compound & space group & method & remark & ΔH$_f$ [eV atom⁻¹] & experiment \\
\hline
rutile-type ZrO2 & P42/mnm & GGA-PBE & doubtful: it includes the strain energy of another functional's geometry & -3.37 & ZrO2 (phase not stated): formation enthalpy = -1098 kJ/mol (298.15 K) \\
orthorhombic Lu$_2$NbO$_8$Ta & Immm & MACE-MPA-0 (machine-learned potential) & - & -3.30 & - \\
cubic CoFeRhSi & F$\bar{4}$3m & MACE-MPA-0 (machine-learned potential) & - & -0.37 & - \\
trigonal AlB$_5$Sb$_6$ & P3m1 & r²SCAN & - & 0.32 & - \\
ReGa2 & P63/mmc & SCAN & doubtful: it includes the strain energy of another functional's geometry & 0.34 & - \\
rhombohedral ordered Zr$_{0.5}$Ti$_{0.5}$N & R$\bar{3}$m & LDA & doubtful: it includes the strain energy of another functional's geometry & -2.14 & - \\
RbCuTiN2 & P-4m2 & GGA-PBE & doubtful: it includes the strain energy of another functional's geometry & -0.52 & - \\
trigonal ordered HfS$_{1.75}$Se$_{0.25}$ & P3m1 & MACE-MPA-0+D3(BJ) (machine-learned potential) & - & -1.66 & - \\
trigonal AsGa$_3$NP & P3m1 & LDA & - & -0.24 & - \\
cubic Ni$_7$Pr$_4$Si$_6$ & Im$\bar{3}$m & GGA-PBE & - & -0.56 & - \\
delta-molybdenum mononitride & P6$_3$mc & PET-OMAD-S (machine-learned potential) & - & -0.63 & MoN (phase not stated): formation enthalpy = -70 kJ/mol \\
rhombohedral lithium hexafluoroferrate(III) & R$\bar{3}$ & revPBE & doubtful: it includes the strain energy of another functional's geometry & -2.69 & - \\
Fe5Co3 & Im-3m & GGA-PBE & - & -0.07 & - \\
In2GaAlP4 & P-4m2 & PET-OMat-S+D3(BJ) (machine-learned potential) & - & -0.33 & - \\
trigonal Cu$_3$Se$_2$Te & P3m1 & PET-OMAD-S (machine-learned potential) & - & -0.06 & - \\
KIn2Ga & F-43m & SCAN & - & -0.04 & - \\
rhombohedral Ba$_4$CdSn$_2$Tl & R$\bar{3}$m & r²SCAN & - & -0.61 & - \\
monoclinic GePdPt$_3$Si$_3$ & Pm & r²SCAN & - & -0.61 & - \\
hexagonal As$_2$Hg$_3$PSr$_3$ & P$\bar{6}$ & PBE+SOC & doubtful: it includes the strain energy of another functional's geometry & -0.79 & - \\
monoclinic NiO$_6$SbV & Cc & GGA-PBE & not the ground state; doubtful: it includes the strain energy of another functional's geometry & -1.46 & - \\
rhombohedral CdGaInO$_4$ & R3m & revPBE & doubtful: it includes the strain energy of another functional's geometry & -1.36 & - \\
tetragonal C$_4$In$_4$Th & I4/m & GGA-PBEsol & - & 0.72 & - \\
tetragonal AlCo$_2$Ti & P4/mmm & r²SCAN & - & -0.52 & AlCo2Ti (Fm-3m): formation enthalpy = -220 kJ/mol (powder, 298 K, high-temperature direct synthesis calorimetry) \\
hexagonal CGe$_3$ & P6$_3$mc & r²SCAN & doubtful: it includes the strain energy of another functional's geometry & 0.57 & - \\
cubic Os$_4$Sb$_{12}$Y & Im$\bar{3}$ & PET-OMAD-S (machine-learned potential) & - & -0.11 & - \\
trigonal Al$_2$Ga$_3$InN$_6$ & P3m1 & PET-OMAD-S (machine-learned potential) & - & -0.75 & - \\
cubic C$_7$Ge & P$\bar{4}$3m & PET-OMAD-S+D3(BJ) (machine-learned potential) & - & 0.66 & - \\
hexagonal magnesium selenide & P6$_3$mc & LDA & - & -1.24 & MgSe (rocksalt, Fm-3m): formation enthalpy = -272.3 kJ/mol (298 K) \\
tetragonal AuFeGa$_2$ & P4/mmm & GGA-PBEsol & - & -0.11 & - \\
In4PAs2Sb & Pmm2 & r²SCAN & doubtful: it includes the strain energy of another functional's geometry & -0.32 & - \\
monoclinic PtSi$_4$WZr$_2$ & Pm & PET-OMat-S (machine-learned potential) & - & -0.54 & - \\
orthorhombic ordered MoGe$_{0.5}$Si$_{1.5}$ & Aem2 & PET-OMAD-S (machine-learned potential) & - & -0.50 & - \\